Calculated properties

CTa<sub>2</sub>Zr [Cmmm]
functional: DFT-r2SCAN
formation energy from the elements: -0.48 eV/atom

silver nickel oxide [P2<sub>1</sub>/m]
functional: DFT-r2SCAN
crystal density: 7.19 g cm⁻³
cohesion energy: 4.05 eV/atom
total DOS at the Fermi energy: 0.048 per eV per atom

C<sub>2</sub>Hf<sub>3</sub>Pb<sub>2</sub> [P-6m2]
functional: DFT-r2SCAN
formation energy from the elements: -0.74 eV/atom

HfInLiS<sub>6</sub>Zr [C2], copper interstitial defect
functional: r²SCAN+rVV10
remark: may include the filling of a band
E<sub>b</sub> of one added Cu atom: -0.44 eV

orthorhombic MgLi4SiTe4I2 [C222]
functional: the study of doping limits (r²SCAN+rVV10, against HSE06's band edges)
lowest Fermi level attainable by p-type doping, referenced to the VBM: 0.59 eV
n-type Fermi-level limit below E<sub>C</sub>: 0.81 eV
minimum of the electron and hole doping limits: 0.59 eV

niningerite (magnesium monosulfide), atoms: as cut
functional: DD-RSH-CAM
theoretical E<sub>g</sub> (DD-RSH-CAM): 4.45 eV

barium molybdate(VI) [Pna2<sub>1</sub>]
functional: r²SCAN+U
modulus of rigidity (G): 17 GPa
Young's modulus: 46 GPa

Al<sub>5</sub>Ti<sub>2</sub>W<sub>11</sub> [P2/m]
functional: DFT-r2SCAN
net magnetization: 0.00 μB/atom

In14WN16 [Pmn21], (110) surface
functional: DFT-r2SCAN
specific surface energy: 1.39 J m⁻²

Hg2SO3F4 [P21], (001) surface
functional: r²SCAN+rVV10
ionisation potential from a semi-local functional: 8.36 eV
electron affinity (semilocal DFT): 7.01 eV

AgBr<sub>8</sub>C<sub>4</sub>Hf<sub>8</sub> [P-3m1]
functional: DFT-PBEsol
formation energy from the elements: -1.10 eV/atom

Ga<sub>3</sub>LiNi<sub>8</sub>O<sub>16</sub> [C2]
functional: r²SCAN+U
crystal density: 5.70 g cm⁻³
ΔE vs. competing phases: 28 meV/atom
total DOS at the Fermi energy: 0.05 per eV per atom

CeO<sub>8</sub>Th<sub>3</sub> [C2/m], ion: Cu, by: interstitial, directions: 1
functional: r²SCAN (on a learned potential's structures, which DFT didn't relax again where its forces were small, with any size correction from that potential's own relaxations)
interstitial Cu migration barrier along the lowest-energy path: 3.01 eV

Ga<sub>6</sub>GdO<sub>36</sub>ScY<sub>16</sub> [Cm]
functional: DFT-r2SCAN
remark: the magnetic order is undecided
largest site-resolved magnetic moment: 6.85 Bohr magnetons
volume magnetization μ<sub>0M</sub>: 0.10 T
min(E<sub>non</sub>-FM) − E<sub>FM</sub>: 0.0 meV per magnetic atom

Ca<sub>3</sub>O<sub>7</sub>Sn<sub>2</sub> [Cmc2<sub>1</sub>]
functional: DFT-HSE06
net magnetization: 0.00 μB/atom

Hf7O13(CO3) [P21]
functional: DFT-r2SCAN
net magnetization: 0.00 μB/atom

BO<sub>5</sub>PbV [P3<sub>1</sub>21]
functional: r²SCAN+rVV10
formation energy from the elements: -2.31 eV/atom

HfNi<sub>4</sub>Si<sub>2</sub>(221) surface [P4<sub>2</sub>/mnm], NM calculation
functional: DFT-r2SCAN
specific surface energy: 2.19 J m⁻²

ScNi3 [R-3m]
functional: DFT-r2SCAN
modulus of rigidity (G): 72 GPa
Young's modulus: 188 GPa

Ni<sub>3</sub>SiZn<sub>2</sub> [P4/mmm]
functional: DFT-r2SCAN
K<sub>0</sub>: 176 GPa

B<sub>3</sub>CN<sub>2</sub>Rb<sub>2</sub>Sr(001) surface [P1]
functional: r²SCAN+rVV10
specific surface energy: 0.16 J m⁻²

B1 baria, start: r²SCAN
functional: GW (G0W0@r²SCAN)
theoretical band-gap energy: 3.85 eV
lab value: band gap = 3.95 eV

A15 triniobium germanide [Pm-3n]
functional: DFT-r2SCAN
mean atomic volume: 17.0 Å³/atom
lab value: volume = 17.25 Å³/atom (diffraction)

BiAsO4 [P21/m]
functional: G0W0@r²SCAN (with r²SCAN's spin-orbit coupling added)
minimum vertical band gap from one-shot GW with spin-orbit coupling: 5.47 eV
theoretical energy of the minimum direct gap above E<sub>g</sub> in G₀W₀ with SO coupling: 0.08 eV